Computed values

3R-molybdenum diselenide, two-dimensional (2D) nanosheet, 1-layer slab | r2SCAN+rVV10 | VBM depth below vacuum 5.58 eV
BaHgO2 (R-3m, #166), (11-20)-oriented surface, slab thickness = 6.3 Å | DFT (PBE) | VBM depth below vacuum 3.91 eV
CdBr2, sheet | DFT (r2SCAN) | VBM depth below vacuum 7.63 eV
NaCl-type thallium bromide, (001)-oriented surface, slab thickness = 10.2 Å | r2SCAN+SOC | VBM depth below vacuum 5.73 eV
Al2CS (R-3m, #166), (11-20)-oriented surface, slab thickness = 9.6 Å | DFT (PBEsol) | VBM depth below vacuum 4.77 eV
iron oxychloride (Pmmn, #59), two-dimensional (2D) nanosheet, 3 monolayers | LDA+U (remark: not the ground state) | VBM depth below vacuum 7.23 eV
In3Al2As2Sb3 (Imm2, #44), (100)-oriented surface, slab thickness = 6.7 Å | DFT (r2SCAN) | VBM depth below vacuum 4.86 eV
CdZn3S4 (P3m1), (11-20) surface, 9.8 Å film | HSE06@PBE | VBM depth below vacuum 6.89 eV
In4TeSe2S (Pm, #6), two-dimensional (2D) nanosheet, 2 monolayers | PBEsol+D3(BJ) (remark: doubtful) | VBM depth below vacuum 5.70 eV
gallium(II) sulfide (R-3m, #166), two-dimensional (2D) nanosheet, 1-layer slab | PBE+D4 | VBM depth below vacuum 6.26 eV [lab value: GaS (P63/mmc): ionisation energy = 6.5 eV (ultraviolet photoemission in ultrahigh vacuum)]
Bi4Te3S3, sheet | DFT (PBE) | VBM depth below vacuum 5.54 eV
Na3Ag2Cl5 (Immm, #71), (010)-oriented surface, slab thickness = 8.3 Å | DFT (PBE) | VBM depth below vacuum 5.13 eV
anatase-type zirconia, (110)-oriented surface, slab thickness = 5.7 Å | HSE06@PBE | VBM depth below vacuum 7.92 eV
In3PAsSb (Imm2, #44), (100)-oriented surface, slab thickness = 8.7 Å | hybrid DFT (HSE06) | VBM depth below vacuum 5.07 eV
Na5SrCaP3 (I-4m2), (100) surface, 9.9 Å film | HSE06@PBE (remark: doubtful: the step to a band edge, which was taken from another method's bands, may not hold here) | VBM depth below vacuum 2.79 eV
GeSiO4 (Cc, #9), (010)-oriented surface, slab thickness = 4.4 Å | DFT (PBE) | VBM depth below vacuum 8.28 eV
Mo4S5SeTe2 (Cm), sheet, 2 layers | r2SCAN+D3(BJ) (remark: doubtful) | VBM depth below vacuum 4.40 eV
ZnSn3O4 (I4mm, #107), two-dimensional (2D) nanosheet, 3 monolayers | PBE+D3(BJ)+U (remark: doubtful) | VBM depth below vacuum 5.10 eV
Pb2SSe (R-3m, #166), (11-20)-oriented surface, slab thickness = 4.3 Å | hybrid DFT (HSE06) | VBM depth below vacuum 5.31 eV
Al2AsBi (P3m1), (11-20) surface, 4.2 Å film | hybrid DFT (HSE06) | VBM depth below vacuum 5.55 eV
CuPt-ordered GaAlAs2 (R3m, #160), (11-20)-oriented surface, slab thickness = 8.0 Å | DFT (PBEsol) | VBM depth below vacuum 5.21 eV
MgGeBr6, substitutional Sn impurity at the Ge site in a sheet, sublattice concentration 1/4 | revPBE | VBM depth below vacuum 7.07 eV
rock salt sodium chloride, (110)-oriented surface, slab thickness = 11.9 Å | LAK | VBM depth below vacuum 6.68 eV [lab value: NaCl (Fm-3m): ionisation energy = 8.54 eV (photoelectric threshold)]
Al2PAs (R3m), (11-20) surface, 3.9 Å film | PBE0@PBE | VBM depth below vacuum 6.65 eV